Simulation summary

GGA-PBEsol gives In2GaAlN4 (space group P3m1) a volume of 13 Å³/atom.
r²SCAN gives CrNbN2 (space group R-3m) (at 20 GPa) (remark: doubtful: it relaxed to a cell whose proportions differ from the given one's by over 8%) a volume of 9 Å³/atom.
PET-MAD-S 1.6 (machine-learned potential) gives ordered Sn0.5Ge0.5 (space group P6_3mc) a volume of 29 Å³/atom.
GGA-PBEsol predicts that ordered Sn0.5Si0.5O2 (space group P6_3mc) has a volume of 22 Å³/atom.
PET-MAD-S 1.6+D3(BJ) (machine-learned potential) gives WSSe (space group P-3m1) (-2% biaxial strain parallel to (0001)) a volume of 19 Å³/atom.
rigid-ion Morse (force field) gives SrCaTi2O6 (space group I-42m) (at 6 GPa) a volume of 11 Å³/atom.
Experimentally, TiO2 (P42/mnm) has a volume of 10.39 Å³/atom (diffraction). CHGNet 0.3.0 (machine-learned potential) predicts that titanium dioxide (space group P4_2/nmc) has a volume of 10 Å³/atom.
MACE-MPA-0 (machine-learned potential) gives Hf2GeSiO8 (space group I-4) (-2% biaxial strain parallel to (100)) a volume of 10 Å³/atom.
rVV10 predicts that bismuth antimonide (space group R3m) has a volume of 36 Å³/atom.
Experiment gives Mg2Pb (Fm-3m) at ambient pressure a volume of 26.38 Å³/atom (293 K, diffraction). SevenNet-0 (machine-learned potential) predicts that antifluorite magnesium plumbide (at 4 GPa) has a volume of 25 Å³/atom.
GGA-PBE predicts that Fe2CoPd (space group P4/mmm) (-3% biaxial strain in the (001) plane) has a volume of 12 Å³/atom.
MACE-MPA-0+D3(BJ) (machine-learned potential) gives ordered Cd0.25Zn0.75O (space group R3m) a volume of 13 Å³/atom.
GGA-PBE gives TiGeSi (space group C2/c) a volume of 15 Å³/atom.
PET-OMat-S+D3(BJ) (machine-learned potential) gives ordered CdSe0.5Te0.5 (space group R3m) (+1.5% biaxial strain parallel to (0001)) a volume of 32 Å³/atom.
GGA-PBEsol predicts that Ga6AlSb3As4 (space group R3m) has a volume of 25 Å³/atom.
r²SCAN+rVV10 predicts that ordered GeS0.25Te0.75 (space group Pm) (+3% biaxial strain parallel to (010)) has a volume of 27 Å³/atom.